DFT results

DD-RSH-CAM predicts that LaAuSe2 (space group Pnnm) has a calculated band-gap energy of 2.58 eV.
DFT (PBEsol) predicts that In2ScBN4 (space group R3m) (on the lattice of In2AlBN4) has a calculated Eg^dir of 1.075 eV.
hybrid DFT (HSE06) gives hexagonal Nb3TiSi2Sn2 (space group P-6m2, No. 187) a density of electronic states g(E) within roughly 0.4 eV on either side of the Fermi level of 0.421 states/eV per atom.
HSE06+D3(BJ) predicts that AlSbSe4 (space group P2/m) has a calculated band-gap energy of 0.00 eV.
hybrid DFT (HSE06) predicts that hexagonal ZnMg2BN3 (space group P63/mmc, No. 194) (-2.25% biaxial strain in the (0001) plane, other dimensions held) has an average nearest-neighbor distance ⟨dNN⟩ of 1.718 Å, a shortest Mg–X distance (X in the first shell) of 2.070 Å and a longest Mg–X distance (X = first-shell neighbor) of 2.086 Å.
EAM (force field) predicts that hexagonal Cu2Ni7 (space group P-62m, No. 189) has a B0 of 128 GPa.
DFT (r2SCAN) predicts that Ti5Mo3 (space group P4/mmm) has a calculated density of 6.726 g cm⁻³, an average nearest-neighbor distance ⟨dNN⟩ of 2.684 Å, a lattice constant a of 3.228 Å, a cell length c of 12.49 Å and a mean Ti-site bond distance (CN = 10) of 2.852 Å.
optB88-vdW gives rhombohedral MgPb3Se4 (space group R-3m, No. 166) (remark: doubtful: it includes the strain energy of another functional's geometry) an E_form of -0.81 eV/atom.
DFT-LDA predicts that tetragonal AlCdAg6 (space group P4/mmm, No. 123) has an E_form of -0.08 eV/atom.
non-SCC DFTB+LJ (tight binding) gives orthorhombic C8H10 (space group Pbca, No. 61) a calculated Eg^dir of 8.105 eV.
PBEsol+D3(BJ) gives hexagonal Li2S (space group P63/mmc, No. 194) a Voigt–Reuss–Hill shear modulus of 27.49 GPa, a Young's modulus E in the Hill approximation of 68.57 GPa, a ΔE relative to Fm-3m of 180.2 meV/atom, a Poisson's ratio νH in the Hill approximation of 0.247 and a speed of sound (longitudinal, polycrystalline) of 6.892 km s⁻¹.
PET-OMat-S (machine-learned potential) gives orthorhombic Ru2YGeC (space group Cmcm, No. 63) a B0 of 166 GPa.
DFT-LDA gives alpha-NiS (space group P63/mmc, No. 194) (-2.25% biaxial strain in the (0001) plane, other dimensions held) (remark: doubtful) a ⟨vF⟩ of 3.858 10⁵ m/s.
hybrid DFT (HSE06) gives Pb2CdO2I2 (space group C2/m) a calculated Eg^dir of 3.244 eV.
DFT (r2SCAN) gives NbRh (space group Cmmm) a density of electronic states g(E) within roughly 0.2 eV on either side of the Fermi level of 0.882 states/eV per atom and a ⟨vF⟩ of 4.008 10⁵ m/s.
GLLB-SC predicts that orthorhombic CBr3F (space group Pnma, No. 62) (at 6 GPa) (remark: doubtful) has an electron effective mass m* of 2.90 m_0.
In the lab, unstrained InSe (P63/mmc) shows a band gap of 1.34 eV (single crystal, 17 K, optical absorption edge). vdW-DF3-opt1 gives beta-InSe (space group P63/mmc, No. 194) (+3.38% shear strain between [11-20] and [1-100]) a calculated Eg^dir of 0.405 eV.
DFT (PBEsol) predicts that trigonal MgCd5SSe5 (space group P3m1, No. 156) has an E_form of -0.69 eV/atom.
hybrid DFT (HSE06) predicts that Li4OBr2 (space group I4/mmm) has a lattice constant a of 3.906 Å, a cell length c of 13.74 Å, a calculated density of 3.225 g cm⁻³, an average nearest-neighbor distance ⟨dNN⟩ of 2.156 Å, a shortest Li–X distance (X in the first shell) of 1.883 Å and a longest Li–X distance (X = first-shell neighbor) of 1.953 Å.
As measured, GeBi2Te4 (R-3m) has a band gap of 0.2 eV (0 K). hybrid DFT (HSE06) predicts that rhombohedral GeBi2Te4 (space group R-3m, No. 166) has a calculated band-gap energy of 1.04 eV.
DFT (r2SCAN) gives orthorhombic GeSiC (space group Ima2, No. 46) a lattice constant a of 2.578 Å, a b of 5.340 Å, a cell length c of 11.91 Å, a calculated density of 4.568 g cm⁻³, an average nearest-neighbor distance ⟨dNN⟩ of 1.871 Å and a shortest Ge–X distance (X in the first shell) of 2.164 Å.
EV93 gives Pb2GeF8 (space group C2/m) a calculated band-gap energy of 4.88 eV.
DFT (r2SCAN) gives tetragonal TaGdO4 (space group I41/a, No. 88) a maximum spin magnetic moment on a single atom of 6.940 μB.
HSEsol gives hexagonal CuPtCo4 (space group P-6, No. 174) a calculated band-gap energy of 0.00 eV.
DFT (r2SCAN) predicts that trigonal Zn3Hg3Se4Te2 (space group P3m1, No. 156) (-4.5% uniaxial strain along [0001], other dimensions held) has an average nearest-neighbor distance ⟨dNN⟩ of 2.509 Å, a shortest Te–X distance (X in the first shell) of 2.599 Å and a longest Te–X distance (X = first-shell neighbor) of 2.754 Å.
SevenNet-l3i5 (machine-learned potential) predicts that tetragonal Al3Ni2Ru (space group P4/mmm, No. 123) has a C44 of 53.12 GPa, a Poisson's ratio νH in the Hill approximation of 0.356, a speed of sound (longitudinal, polycrystalline) of 5.753 km s⁻¹, an isotropic aggregate VS of 2.721 km s⁻¹ and a θD from elastic constants of 391.0 K.
OFR2 predicts that Ta8Sn (space group I4/mmm) (remark: doubtful: it includes the strain energy of another functional's geometry) has an E_form of 0.00 eV/atom.
mBEEF gives tetragonal AuNiPd6 (space group P4/mmm, No. 123) (no spin) a density of electronic states g(E) within roughly 0.4 eV on either side of the Fermi level of 1.621 states/eV per atom.
Experiment gives PtFe (P4/mmm) a net moment of 1.7 μB/atom. GAM predicts that L10 PtFe (space group P4/mmm) (remark: not the ground state) has a magnetic moment of 0.00 μB per atom.
DFT (PBEsol) gives monoclinic ordered Cd0.125Hg0.125Zn0.75Te (space group Cm, No. 8) (+1.5% uniaxial strain along [010]) an average volume per atom of 29.7 Å³ per atom.
PBEsol+SOC gives TaCrIrNi (space group Pmmm) a density of electronic states g(E) within roughly 0.2 eV on either side of the Fermi level of 0.836 states/eV per atom, a maximum spin magnetic moment on a single atom of 0.118 μB and a maximum absolute m_orb over all atomic sites of 0.003 μB.
DFT (PBEsol) predicts that tetragonal NaF5 (space group I41/amd, No. 141) has an electron effective mass m* of 0.47 m_0.